We ran HSE06 on Cs2HgSe2 (space group C2/m) and found that its V/N is 45.5 A^3/atom. As measured, Cs2HgSe2 (Pbam) has a volume of 39.83 Å³/atom (100 K, diffraction).
When Np2Rh2Sn (space group No. 127) (+1% axial strain in the [001] direction) is calculated with r2SCAN, the electronic DOS in a window of about ±0.2 eV centered on the Fermi energy is 0.906 states/eV per atom, the spin polarization ratio near the Fermi energy is 50.03 %, the largest local spin magnetic moment μ_spin is 3.335 Bohr magnetons, the E(ε) − E(0) is 0.518 meV/atom and the uniaxial stress σ (positive in tension) is 0.865 GPa.
When VAlO3 (space group No. 194) is calculated with MACE-MPA-0 (machine-learned potential), the minimum optical phonon frequency ω_min at the Γ point (imaginary modes negative) is 106.3 cm⁻¹.
We ran vdW-DF-cx on Mn5Ir4 (space group No. 139) (under an applied pressure of 12 GPa) (remark: not the ground state) and found that its total magnetic moment per atom is 0.14 μ_B/atom.
We ran PET-OMat-S (machine-learned potential) on hexagonal La2O3 (space group No. 164) (+2% biaxial strain parallel to (11-20), zero out-of-plane strain) and found that its E(ε) − E(0) is 9.579 meV/atom and its average in-plane stress (σxx + σyy)/2 (tensile > 0) is 4.392 GPa.
We ran PBEsol on LuMn6Se8 (space group No. 225) (remark: not the ground state) and found that its bulk elastic modulus is 41 GPa.
When MgRhSi2 (space group No. 11) is calculated with HSEsol, the calculated band gap Eg is 0.00 eV.
When Hf2CrMoN2 (space group No. 38) is calculated with HSE06, the V/N is 13.5 A^3/atom.
We ran MS-PBEl on BeHgSn2As4 (space group No. 82) (remark: doubtful: it includes the strain energy of another functional's geometry) and found that its ΔEf is -0.10 eV per atom.
When CoPd5 (space group No. 65) is calculated with MACE-MPA-0 (machine-learned potential), the ΔEf is 0.01 eV per atom.
We ran LDA on Pd2CuSn (space group No. 123) and found that its Debye temperature derived from elastic moduli is 310.9 K.
We ran SCAN+rVV10 on CsMgIrCl6 (space group No. 149) and found that its ΔEf is -1.57 eV per atom.
We ran LDA on CoI3 (space group C2/m) and found that its directional harmonic mean hole mass ⟨1/mh*⟩⁻¹ is 1.270 m0.
We ran MACE-MPA-0 (machine-learned potential) on TaCu5 (space group C2/m) and found that its ΔEf is 0.10 eV per atom.
We ran CHGNet 0.3.0 (machine-learned potential) on PuCoC2 (space group No. 38) (+0.75% isotropic strain within the (001) plane) and found that its minimum optical phonon frequency ω_min at the Γ point (imaginary modes negative) is 119.4 cm⁻¹.
We ran PBEsol on Ti3Ag3Au (space group No. 38) and found that its ΔEf is -0.16 eV per atom.
When HfSnPtSe6 (space group R3) (at 3 GPa) is calculated with rev-vdW-DF2 (remark: doubtful: the gap is so narrow that the bands may be crossed or inverted), the calculated lowest direct band-gap energy E_dir is 0.646 eV.
We ran PBEsol on Lu2AlNbO7 (space group No. 8) (+1.6% isotropic strain within the (001) plane) and found that its V/N is 14.3 A^3/atom.
We ran r2SCAN on TiNi5Cu2 (space group I4/mmm) (+1.6% biaxial strain in the (001) plane) and found that its lattice strain perpendicular to the (001) planes is -2.370 %.
When MgCd2SSe2 (space group No. 36) is calculated with r2SCANh, the calculated band gap Eg is 2.60 eV.
When RbSrSb (space group No. 194) is calculated with MACE-MPA-0 (machine-learned potential) (remark: without LO-TO splitting), the highest Γ-point phonon frequency is 111 cm⁻¹.
When Au2Pt7 (space group No. 162) (in the Ru2Pt7 lattice) is calculated with AM05, the electronic DOS in a window of about ±0.2 eV centered on the Fermi energy is 1.244 states/eV per atom.
When NaGaCr2O8 (space group No. 12) is calculated with rSCAN, the calculated band gap Eg is 2.45 eV.
We ran r2SCAN on Ge6Se5Te (space group C2/m) (-3% biaxial strain in the (010) plane) (remark: doubtful) and found that its shortest Ge nearest-neighbour distance is 2.627 Å and its largest Ge–ligand distance in the first coordination shell is 3.002 Å.